| Compound | Space group | Case | Method | Remark | Result | measured |
|---|---|---|---|---|---|---|
| BeTeO4 | I-4 | +1.8% shear strain between [100] and [001] | r²SCAN | - | calculated energy band gap 3.49 eV | - |
| orthorhombic TlMnNiF6 | #74 | - | PBE+U | - | ΔE_f -2.50 eV per atom | - |
| tetragonal CdSn3O4 | #99 | - | PBE+D3(BJ) | - | calculated energy band gap 0.36 eV | - |
| chalcopyrite CuGaSe2 | I-42d | - | r²SCAN+D3(BJ) | - | lowest optical phonon frequency at Γ (imaginary shown as negative) 64.36 cm⁻¹ | - |
| Sc2Te3 | - | sheet, +1% uniaxial strain along a shortest lattice vector | PET-MAD-S 1.6 (machine-learned potential) | without LO-TO splitting | maximum zone-center phonon frequency (no LO-TO splitting) 248 cm⁻¹ | - |
| monoclinic Ti2PtAl5 | #3 | - | EAM (force field) | - | incompressibility 102 GPa | - |
| cubic Tl2YAuCl6 | #225 | - | PBE | - | ΔE_f -1.29 eV per atom | - |
| rhombohedral LiTaN2 | #166 | - | MACE-MPA-0+D3(BJ) (machine-learned potential) | without LO-TO splitting | maximum zone-center phonon frequency (no LO-TO splitting) 725 cm⁻¹ | - |
| monoclinic In5AlAs6 | #8 | +3% strain along [100], no Poisson relaxation | PBE | - | strain-induced change in total energy 7.313 meV/atom; uniaxial stress (+ tensile, − compressive) 2.679 GPa | - |
| monoclinic ZrPtS4 | #10 | - | MACE-MPA-0+D3(BJ) (machine-learned potential) | - | V/N 20.3 A^3/atom | - |
| rhombohedral Y2O3 | #160 | - | r²SCAN | - | V/N 15.2 A^3/atom | Y2O3 (Ia-3): volume = 15.07 Å³/atom (298 K, diffraction) |
| HfZrTi2O8 | Pmm2 | - | PBEsol | - | ΔE_f -3.29 eV per atom | - |
| M'-LuTaO4 | P2/c | - | LAK | - | calculated energy band gap 4.77 eV | - |
| cubic Ba2ScTaO6 | #225 | cell parameters taken from Ba2GaTaO6 | HSEsol | - | calculated energy band gap 4.70 eV | unstrained Ba2ScTaO6 (Fm-3m): band gap = 4.66 eV (powder, diffuse reflectance) |
| LiMoN2 | R-3m | on the lattice of LiMoO2 | PBEsol | - | average DOS within approximately ±0.2 eV of the Fermi level 0.375 states/eV per atom; average electron speed at the Fermi level 4.299 10⁵ m/s | - |
| PbFCl-type BaFCl | - | - | PBE | without LO-TO splitting | maximum zone-center phonon frequency (no LO-TO splitting) 269 cm⁻¹ | - |